DFT results

In the lab, MgWO4 (P2/c) shows a formation enthalpy of -1535 kJ/mol (monoclinic, 298 K). With revTPSS, we obtain for monoclinic MgWO$_4$ a formation energy of -2.4 eV/atom.

With r²SCAN+D3, we obtain for CsCl-type CsAu (Pm-3m) a formation energy of -0.3 eV/atom.

Measurements on LiBr (Fm-3m) find a formation enthalpy of -1.82 eV/atom (NaCl type, 298 K). With LDA, we obtain for NaCl-type LiBr a formation energy of -1.6 eV/atom.

Calculations on perovskite KCuF3 (I4/mcm) with HSE06 yield a formation energy of -2.3 eV/atom.

Experimentally, Ba2SiO4 (Pnma) has a formation enthalpy of -549.03 kcal/mol (298 K). With SCAN, we obtain for beta-K2SO4-type Ba$_2$SiO$_4$ a formation energy of -3.3 eV/atom.

As measured, MnS (F-43m) has a formation enthalpy of -47.6 kcal/mol (β, sphalerite, 298 K). Calculations on β-MnS (F$\bar{4}$3m) with r²SCAN+D3 yield a formation energy of -1.2 eV/atom.

Experiment gives LaSb (Fm-3m) a formation enthalpy of -70.8 kcal/mol (NaCl type). Calculations on rock-salt LaSb with rev-vdW-DF2 yield a formation energy of -1.3 eV/atom.

Experiment gives Mn5Si3 (P63/mcm) a formation enthalpy of -48 kcal/mol (D88, 298 K). Calculations on hexagonal Mn5Si3 (P63/mcm) with r²SCAN0 yield a formation energy of -0.1 eV/atom.

Experimentally, TiRu (Pm-3m) has a formation enthalpy of -154 kJ/mol (by calorimetry). With BLYP, we obtain for B2 TiRu a formation energy of -0.8 eV/atom.

When MgFe2O4 (Fd-3m) is measured, the formation enthalpy is -1438 kJ/mol, or -2.1292 eV/atom (298 K). Calculations on MgFe$_2$O$_4$ (Imma) with PBEsol yield a formation energy of -1.7 eV/atom.

With PBE, we obtain for CuCd(SeO$_3$)$_2$ (P2$_1$/c) a formation energy of -0.8 eV/atom.

As measured, Mg3(PO4)2 (P21/c) has a formation enthalpy of -3780.7 kJ/mol (298 K). Calculations on farringtonite Mg3(PO4)2 (P21/c) with r2SCAN yield a formation energy of -2.9 eV/atom.

With r²SCAN+D4, we obtain for K2PdSe10 (Pbam) a formation energy of -0.4 eV/atom.

Calculations on dimorphite (As$_4$S$_3$) (Pnma) with BEEF-vdW yield a formation energy of -0.1 eV/atom.

Calculations on TmAu3 (Pmmn) with LDA yield a formation energy of -0.8 eV/atom.

Calculations on hP12-WB$_2$ (P6$_3$/mmc) with r2SCAN yield a formation energy of -0.3 eV/atom.

Calculations on Pr$_3$Ga$_3$Ge$_2$O$_{10}$S$_3$ (P$\bar{6}$2c) with vdW-DF-cx yield a formation energy of -2.2 eV/atom.

With PBE+D3, we obtain for Rb$_4$Ge(P$_2$Se$_6$)$_2$ (Pca2$_1$) a formation energy of -0.5 eV/atom.

Calculations on IrSe2 (Pnma) with PBEsol yield a formation energy of -0.4 eV/atom.

Calculations on Yb$_2$CdS$_4$ thiospinel with r²SCAN+D3 yield a formation energy of -1.7 eV/atom.

Calculations on DyCuGe (P6$_3$mc) with optB88-vdW yield a formation energy of -0.7 eV/atom.

Calculations on pyrite-type RhSe2 (Pa-3) with PBEsol yield a formation energy of -0.5 eV/atom.

With PET-MAD (a learned potential that was trained on r²SCAN), at its own relaxed structure and not DFT's, we obtain for Pd$_2$HfGa (Fm$\bar{3}$m) a formation energy of -0.7 eV/atom.

Measurements on ScAg (Pm-3m) find a formation enthalpy of -52.5 kJ/mol, or -0.272 eV/atom. Calculations on B2 ScAg (Pm$\bar{3}$m) with PBE+D3 yield a formation energy of -0.3 eV/atom.